Computed values

formula  space group  case  theory  remark  result  experiment
CSiTiW  R3m  -  r2SCAN meta-GGA  -  energy of formation -0.35 eV per atom  -
Fe2Se4Zn  Fd-3m  -  DFT-LDA  doubtful: it includes the strain energy of another functional's geometry  energy of formation -0.22 eV per atom  -
rosiaite-type lead metaantimonate  -  P = 4.5 GPa  HSE06@PBE  -  computed band gap 2.99 eV  PbSb2O6 (P-31m): optical gap = 3.54 eV (taking the edge as indirect, at an unstated temperature, by diffuse reflectance, on a powder)
LuSi2V  Cmmm  -  DFT (PBE)  -  net moment 0.07 μB per atom  -
TiW  Cmmm  +3% biaxial strain in the (010) plane, other dimensions held  PET-OMAD-S (machine-learned potential)  without LO-TO splitting  top optical phonon 199 cm⁻¹  -
Ca2HfRuO6  C2/m  -  DFT (PBE)  -  density of states within about 0.2 eV of the Fermi level 0.324 states/eV per atom; spin polarisation near the Fermi level -99.91 %; largest spin moment on one atom 1.091 μB  -
CNTiZr  P4/mmm  uniaxial [100] strain of +3%  DFT-LDA  -  volume 11.1 Å³ per atom  -
Ca2HfO6Zr  Fm-3m  -  HSE06 hybrid DFT  -  computed smallest direct gap 5.096 eV  -
GeO4Zn3  Cm  P = 8 GPa  PBE+D3  -  volume 12.0 Å³ per atom  -
NbSi4Ti3  Pmmm  -  DFT (PBE)  -  volume 14.9 Å³ per atom  -
chalcopyrite zinc tin phosphide  -  uniaxial [001] strain of +3%  DFT (PBEsol)  -  volume 22.5 Å³ per atom  -
SiGe  R3m  -  Tersoff (force field)  without LO-TO splitting  top optical phonon 494 cm⁻¹  Si0.5Ge0.5 (diamond-type random alloy, Fd-3m): highest zone-centre phonon = 490 cm⁻¹ (film, 300 K, Raman scattering)